Calculated properties

Calculations on cubic SrMn3Ir4O12 in Im-3 with DFT-r2SCAN yield a maximum local spin moment of 3.930 μ_B.
Calculations on trigonal Sc2Ge2Te5 in P-3m1 with RPBE (remark: doubtful: it includes the strain energy of another functional's geometry) yield a formation energy from the elements of -0.65 eV per atom.
With PET-OMAD-S (machine-learned potential), we obtain for orthorhombic Zn2Pd3 in Fmmm an incompressibility of 162 GPa.
With WC, we obtain for thallium indium disulfide-III in P63/mmc (biaxially strained by +2% in the (11-20) plane) a mean atomic volume of 24.3 Å³/atom. Experiment gives unstrained TlInS2 (P63/mmc) a volume of 23.43 Å³/atom (diffraction).
Calculations on tetragonal K2RuMoO6 in P4/mmm with DFT-r2SCAN yield a mean atomic volume of 11.8 Å³/atom.
Calculations on monoclinic ordered Sc0.5Al0.5N in Cm with DFT-PBEsol yield an effective mass of electrons of 1.05 m₀.
Calculations on tetragonal AgTa2Sb3 in P-4m2 with PET-OMat-S (machine-learned potential) yield a mean atomic volume of 21.2 Å³/atom.
Calculations on rutile titanium dioxide (biaxially strained by -1.5% in the (001) plane) with DFT-PBEsol yield a mean atomic volume of 10.2 Å³/atom. Measurements on unstrained TiO2 (P42/mnm) find a volume of 10.38 Å³/atom (diffraction).
Calculations on Pb3Si in P-4m2 with DFT (LDA) yield a DOS near E_F (about ±0.2 eV) of 0.231 states/eV per atom and an average v_F of 6.619 10⁵ m/s.
Calculations on 21R-silicon carbide (biaxially strained by +1.6% in the (0001) plane) with DFT-PBE yield a lattice strain perpendicular to the (0001) planes of -0.294 %.
Calculations on orthorhombic ordered Sn0.5Si0.5O2 in Cmmm with DFT-r2SCAN yield a theoretical VBM–CBM gap of 2.99 eV.
Calculations on brownmillerite-type Sr2Fe2O5 in Ima2 (ferromagnetically ordered) with DFT-PBEsol yield a formation energy from the elements of -2.07 eV per atom. In experiments on Sr2Fe2O5 (Ima2), the formation enthalpy is -509.6 kcal/mol (298 K).